First-principles data

[PET-MAD-S 1.6 (machine-learned potential)] N₃NbTi₂ (space group I4/mmm): elastic tensor component C44 = 74.39 GPa, Poisson's ratio νH in the Hill approximation = 0.303, longitudinal wave velocity of the polycrystalline aggregate = 8.184 km s⁻¹, vt (polycrystal) = 4.352 km s⁻¹, elastic Debye temperature θD = 672.5 K
[DFT (PBEsol)] CSi₃(11-20) surface (space group R3m), 4.9-Å-thick slab: mean distance to the closest neighbouring atom = 1.977 Å, slab thickness between the outermost nuclei = 4.488 Å, shortest nearest-neighbor distance = 1.806 Å
[HSE06 hybrid DFT] zinc-blende AlP (space group F-43m): calculated VBM–CBM gap = 2.31 eV; vs expt.: band gap = 2.45 eV (300 K, indirect absorption edge)
[PBE+D3(BJ)] ClPZr (space group P3m1), free-standing 2D crystal, thickness of 3 layers: calculated Eg (direct) = 0.708 eV